Simulation summary

CuNiO2 (C2/m), +1% biaxial strain parallel to (001), zero out-of-plane strain
functional: N12
density of states within about 0.2 eV of the Fermi level: 0.320 states/eV per atom
mean Fermi velocity: 2.409 10⁵ m/s
spin polarisation near the Fermi level: 89.69 %
largest spin moment on one atom: 1.061 μB
energy relative to the unstrained cell: 1.904 meV/atom
mean in-plane stress, positive in tension: 3.857 GPa

Cs2PbClI2Br3 (Fmm2)
functional: DFT (r2SCAN)
remark: doubtful: the cell and its end members may not have kept one structure
energy of mixing from Cs2PbClBr5 and Cs2PbClI5 in the I4mm structure: 2.529 meV/atom

LiNi2P2 (I4/mmm), (001) biaxial strain, ε = +4.5%
functional: optB88-vdW
volume: 13.9 Å³/atom
measured: unstrained LiNi2P2 (I4/mmm): volume 13.04 Å³/atom (diffraction)

HgZn4STe4 (I-4)
functional: HLE16
hole mass (harmonic mean over directions): 0.362 m_e

Zr2TiAg (P4/mmm), lattice parameters set to Zr2TiCu values
functional: DFT (PBEsol)
density of states within about 0.2 eV of the Fermi level: 0.764 states/eV per atom

Mg3Au4Sn (Im-3m)
functional: PET-OMat-S (machine-learned potential)
lowest optical phonon at the zone centre (negative if imaginary): 36.36 cm⁻¹

Sc2Ag3 (I4/mmm)
functional: rev-vdW-DF2
density of states within about 0.2 eV of the Fermi level: 0.695 states/eV per atom

Ge3Si6C (Cm)
functional: DFT (r2SCAN)
lowest optical phonon at the zone centre (negative if imaginary): 104.3 cm⁻¹